DFT results

Crystal, Symmetry, Method, Volume [Å³ per atom], experiment
InAl3AsBi3, "Cm, #8", PET-OMAD-S (machine-learned potential), 30.7, -
Cs3Mg3Br5Cl4, P-1, DFT (PBEsol), 29.3, -
Al3GaP4, P63mc, PET-MAD-S 1.6+D3(BJ) (machine-learned potential), 20.2, -
LaSbTe, "P4/nmm, #129", PET-OMat-S (machine-learned potential), 31.4, -
Zn3NiTiSiO8, R3m, rigid-ion Morse (force field), 10.0, -
Pb4SeSTe2, "P2/m, #10", MACE-MPA-0 (machine-learned potential), 32.0, -
GaBSb2, "R3m, #160", DFT (r2SCAN), 23.3, -
NbC, P63/mmc, DFT (r2SCAN), 11.2, NbC (Fm-3m): volume 11.16 Å³/atom (diffraction)
InGa2Al3Sb6, "Cm, #8", PET-OMAD-S (machine-learned potential), 29.8, -
CsMgBr3, P63/mmc, PET-MAD-S 1.6+D3(BJ) (machine-learned potential), 31.9, -
Cd2HfZrO6, "R3, #146", DFT (PBE), 13.6, -
HfZr5N8, "R-3m, #166", revPBE, 13.8, -
Nb2VMoO6, "R3, #146", DFT (PBEsol), 10.7, -
Al3GaP2As2, "Pm, #6", vdW-DF, 23.2, -
SnSi2Ge, P3m1, DFT (LDA), 23.2, -
SnGeSi, "P3m1, #156", PET-OMAD-S (machine-learned potential), 25.5, -
Sn3Si2GeO12, P2, DFT (r2SCAN), 15.8, -
PdAsSe, "P213, #198", DFT (PBEsol), 18.7, volume 18.87 Å³/atom (diffraction)
TiVO4, "I-4m2, #119", DFT (PBEsol), 10.9, -
Mn2Co2Al3In, Fmmm, PET-OMat-S (machine-learned potential), 13.2, -
InGa3SbP3, "R3m, #160", PBEsol+D3(BJ)-ATM, 22.7, -
pyrite-type PdSe2, -, DFT (r2SCAN), 20.2, PdSe2 (Pbca): volume 21.20 Å³/atom (diffraction)
InGa3AlBP6, "P1, #1", DFT (r2SCAN), 19.4, -
TaCo2Al, "P4/mmm, #123", DFT (PBEsol), 12.5, -
Hf2ZrS6, "C2/m, #12", PBE+D3(BJ), 21.7, -
InGa2AsP2, P4mm, DFT (PBE), 20.1, -
NaYS2, "R-3m, #166", DFT (LDA), 21.3, "volume 22.49 Å³/atom (302 K, diffraction)"
GaInO3, "Cm, #8", SevenNet-l3i5 (machine-learned potential), 12.5, GaInO3 (P63/mmc): volume 11.42 Å³/atom (diffraction)
PbSrSn2O6, "P4/mmm, #123", DFT (PBEsol), 13.5, -
Ti4Nb2C3N3, "Pm, #6", LAK, 10.6, -
Co3Ni2Si10, "C2/m, #12", DFT (PBE), 13.0, -
ScInN2, "P4/mmm, #123", DFT (PBEsol), 11.9, -